First-principles data

At the GGA-PBEsol level, LaLu₃Co₄Si₄ in I4mm shows a formation energy per atom of -0.76 eV atom⁻¹. At the DFT-LDA level, MgZn₂O₃ in Immm (remark: doubtful: it includes the strain energy of another functional's geometry) shows a formation energy per atom of -1.98 eV atom⁻¹. At the SG4 level, GaAlS₂Se in Cm (-0.5% biaxial strain in the (100) plane) shows a static k value of 9.6. At the GGA-PBEsol level, MgLu₂N in P6₃/mmc (on the lattice of MgSc2N) shows a mean density of states in a window of roughly ±0.2 eV centred on EF of 0.882 states/eV per atom. At the GGA-PBEsol level, α-MgSO₄ shows a Debye characteristic temperature from elastic data of 606.3 K. According to GGA-PBEsol, MgZnSi₂As₄ in I-4 (remark: doubtful) has an ε∞ (isotropic average) of 11.75 and a static refractive index n(0) averaged over directions of 3.427. At the GFN1-xTB (tight binding) level, Sn₂GeSi in Fmm2 (remark: doubtful: it relaxed to a cell whose proportions differ from the given one's by over 8%) shows a lowest optical phonon frequency at Γ (imaginary shown as negative) of -32.30 cm^-1. At the HSE level, CrF₆ in R-3 (at 4 GPa) shows a calculated VBM–CBM gap of 3.26 eV. According to r²SCAN, Mg₃NBi in Pm-3m has an a of 4.387 Å, a ρ of 5.819 g cm⁻³, a mean nearest-neighbour (NN) spacing of 2.375 Å and a Mg–neighbour distance averaged over the 2 closest atoms of 2.194 Å. According to BLYP, Mg4ZnSe5 in R3m (at 1.5 GPa) has an average volume per atom of 26.3 Å³ per atom. At the PET-OMAD-S (machine-learned potential) level, Cd5SSe2Te2 in R3m shows a bulk elastic modulus of 62 GPa. According to DD-RSH-CAM, SrTiBr₆ in R-3m has a calculated min. direct gap of 4.707 eV. According to BEEF-vdW, TaV2Pd2 in Fmmm has an average volume per atom of 15.4 Å³ per atom. At the PBEsol+DMFT level, MgRuPdIn in F-43m shows a calculated VBM–CBM gap of 0.00 eV. According to GGA-PBEsol, C49 HfSi₂ in Cmcm (at 16 GPa) has a lowest optical phonon frequency at Γ (imaginary shown as negative) of 137.9 cm^-1. At the revTPSS level, PdSn₂ in Fm-3m (+3% uniaxial strain along [001]) shows an average volume per atom of 22.5 Å³ per atom. Experimentally, unstrained PdSn2 (I41/acd) has a volume of 21.37 Å³/atom (diffraction). According to DFT-LDA, Ti₂Si₂O₇ in C2/m has a mean density of states in a window of roughly ±0.4 eV centred on EF of 0.524 states/eV per atom, an electron spin polarization in an energy window around EF of 32.96 % and a maximum site-projected spin moment of 0.481 μ_B. At the r²SCAN level, LuTi₂Ga₄ in I4/mmm (+3.6% uniaxial strain along [001]) shows a mean strain normal to the load axis of -0.736 %. According to r2SCAN+D3(BJ)-ATM+SOC, Na₂ScCl₅ in P4/mmm has an average volume per atom of 28.8 Å³ per atom. At the r²SCAN level, Ag₈Al in I4/mmm (-3% biaxial strain in the (110) plane) (remark: without LO-TO splitting) shows a highest Γ-point phonon frequency of 211 cm^-1. At the r2SCAN+D3(BJ)-ATM level, Mg₂GeSiN₄ in I-4 shows a calculated min. direct gap of 4.202 eV. At the GGA-PBEsol level, ZnNiP in F-43m shows a mean density of states in a window of roughly ±0.2 eV centred on EF of 0.509 states/eV per atom, a mean Fermi speed of 5.848 10⁵ m/s, a GH of 39.15 GPa, an E_Hill of 107.4 GPa, a C11 of 178.9 GPa and a C12 of 118.8 GPa. According to HSE, MoZr₂C₃ in P3m1 has a bulk elastic modulus of 184 GPa. According to SCAN, Cu2As in Fm-3m (on the lattice of Rh2As) has a mean density of states in a window of roughly ±0.2 eV centred on EF of 0.379 states/eV per atom and a mean Fermi speed of 8.263 10⁵ m/s. According to r²SCAN, AgPt in P4/nmm has a Debye characteristic temperature from elastic data of 246.0 K. At the DFT-LDA level, Mn₂FePb in P4/mmm (remark: doubtful: it relaxed to a cell whose proportions differ from the given one's by over 8%) shows an average volume per atom of 13.4 Å³ per atom. According to GGA-PBEsol, LaAgPt₂Tl₂ in Cccm (remark: without LO-TO splitting) has a highest Γ-point phonon frequency of 194 cm^-1. According to OFR2, ZrNiCu₄ in F-43m has a mean density of states in a window of roughly ±0.2 eV centred on EF of 0.430 states/eV per atom. At the HSE level, cubic CeO₂ shows a calculated VBM–CBM gap of 3.50 eV. In the lab, it shows a band gap of 3.2 eV (fluorite, single crystal, UV-visible absorption). At the DFT-LDA level, Cr₆ZnSi in P4/mmm (remark: doubtful) shows an average volume per atom of 11.1 Å³ per atom. According to TASK, HfAs₂O₆F₂ in P-3m1 has a me* of 0.63 m0. At the HSE level, Sr₃Si₅ in P-62m shows a C33 of 86.60 GPa, a C44 of 34.09 GPa, a Voigt-Reuss-Hill Poisson ratio ν_VRH of 0.196, a polycrystalline P-wave velocity of 5.427 km/s, a polycrystalline shear wave velocity of 3.338 km/s and a Debye characteristic temperature from elastic data of 373.4 K.